CdAg2GeSe4 (space group P-42m, No. 111) by r²SCAN+rVV10 → magnetic moment 0.00 μB/atom
K2Ti4O9 (potassium tetratitanate) (space group C2/m, No. 12) by HSE06 → calculated band gap 4.82 eV [measured: band gap 3.54 eV (optical absorption edge)]